Within r2SCAN, the (0001) surface plane of Ti$_6$O$_2$N (P-31m) is found to have a work function of 4.13 eV.

Within r2SCAN, CuIn31O32 (I4mm) (remark: the magnetic order is undecided) is found to have a largest atomic moment of 0.69 μB, a magnetisation of 0.02 T and a lead of parallel spins over the best other order of -1 meV per magnetic atom.

magnesium thioindate (P4$_1$22) was studied in r2SCAN, where its energy of formation equals -1.05 eV/atom.

Within HSE06, Sr7CaRu8F48 (P-1) is found to have a computed band gap of 2.56 eV.

Ba$_2$Mg(BO$_3$)$_2$ (R-3m) was studied in HSE06, where its computed least direct gap equals 6.61 eV.

the lead titanium oxide PbTiO$_4$ (I4$_1$/a) was studied in r²SCAN+rVV10, where its energy of formation equals -2.12 eV/atom.

Within G0W0 with the Wannier-Mott model (from r²SCAN), AgInS2 (Pna21) (remark: with the binding by the Wannier-Mott model) is found to have a computed optical gap by G0W0 and the Bethe-Salpeter equation of 1.63 eV and an energy of the lowest direct exciton by G0W0 and the Bethe-Salpeter equation of 1.63 eV. Experiment gives AgInS2 (Pna21) a band gap of 1.98 eV (300 K, polarized electroreflectance).

KAg$_2$SbS$_4$ (I-42m) was studied in r2SCAN, where its electronic permittivity by r2SCAN equals 6.07.

the niobium gallium germanide Nb$_{12}$Ga$_3$Ge (Pmmm) was studied in r2SCAN, where its energy of formation equals -0.26 eV/atom.

Within r²SCAN+rVV10, the (110) surface plane of Ru$_2$NbAl intermetallic (Fm-3m) is found to have a surface energy of 3.10 J/m2.

Within r²SCAN+rVV10, Sc3CuO (R-3c) is found to have a volume of 15.8 Å³/atom.

An interstitial N atom ($\mathrm{N_{i}}$) in CrB-type yttrium monosilicide was studied in r2SCAN (remark: in a cell of 12 atoms), where its binding energy of one added N atom equals 1.02 eV and its volume that one added N atom takes up equals 4.3 Å³.

Within r²SCAN+rVV10, the rhodium copper antimonide Rh$_2$CuSb (Fm-3m) (remark: the magnetic order is undecided) is found to have a net moment of 0.05 μB/atom.

Within r2SCAN, Ir3Ge7 (Im-3m) is found to have a density of 10.93 g/cm³, an energy above competing phases of 10 meV/atom, a cohesive energy of 5.08 eV/atom and a states at Fermi level of 0.07 per eV per atom.

The (110) surface plane of barium chromium tin oxide Ba$_{24}$CrSn$_7$O$_{40}$ (I-4) was studied in r2SCAN, where its surface energy equals 0.66 J/m2.

Within r2SCAN, the (010) surface of Cu2MgSiTeSe3 (Cm) is found to have a surface energy of 0.55 J/m2.

The (110) surface of ScIrCu (Imma) was studied in r2SCAN, where its surface energy equals 1.88 J/m2.

the thallium cadmium tin telluride Tl$_2$CdSnTe$_4$ (I-42m) was studied in the study of doping limits (r²SCAN+rVV10, against HSE06's band edges), where its n-type doping limit below the conduction-band bottom equals 0.05 eV.

Within HSE06, the calcium gadolinium oxide Ca$_2$GdO$_3$ (P-3m1) is found to have a computed band gap of 0.00 eV.

Zr$_2$GeTe (P6$_3$/mmc) was studied in PBEsol, where its volume equals 21.9 Å³/atom.

Within r²SCANh, Ca$_8$CrGe$_7$O$_{24}$ (P-1) is found to have a volume of 10.3 Å³/atom.

Within r²SCAN+rVV10, the (010) surface of AgMg2AlS4 (Pmn21) is found to have a surface energy of 0.68 J/m2.

Within r²SCAN+rVV10, the (103) surface of Y2BC2 (I4/mmm) is found to have a surface energy of 1.91 J/m2.

the rubidium silver niobium sulfide Rb$_2$AgNbS$_4$ (Fddd) was studied in r2SCAN, where its volume equals 30.1 Å³/atom. In the lab, it shows a volume of 29.60 Å³/atom (diffraction).

Within HSE06, ilmenite-type NaNbO3 (R-3) is found to have an energy of formation of -2.60 eV/atom. Experiment gives NaNbO3 (rhombic, Pbcm) a formation enthalpy of -1325 kJ/mol, or -2.747 eV/atom (298 K).

Within r2SCAN, the (001) surface of Hf2TiN3 (I4/mmm) is found to have an adsorption energy of O by r2SCAN of -0.743 eV.

Within r²SCAN+rVV10, Sn$_2$OF$_5$ (C2/m) is found to have an energy of formation of -2.54 eV/atom.

Within r2SCAN, the (110) surface plane of hafnium titanium antimonide HfTiSb (I4/mmm) is found to have a work function of 3.27 eV.

Within r²SCAN+D4, the lanthanum aluminum carbide La$_3$AlC$_3$ (Pnma) is found to have a net moment of 0.00 μB/atom.

Within r2SCAN, hexagonal MnNiGa is found to have a density of 7.83 g/cm³, an energy above competing phases of -29 meV/atom, a cohesive energy of 3.94 eV/atom and a states at Fermi level of 0.39 per eV per atom.

The (121) surface plane of scandium tantalum germanide Sc$_2$Ta$_3$Ge$_4$ (Pnma) was studied in r2SCAN, where its surface energy equals 1.88 J/m2.

Within r2SCAN, ErNi₂B (P6₂22) is found to have a shear modulus of 55 GPa and a Young's modulus of 147 GPa.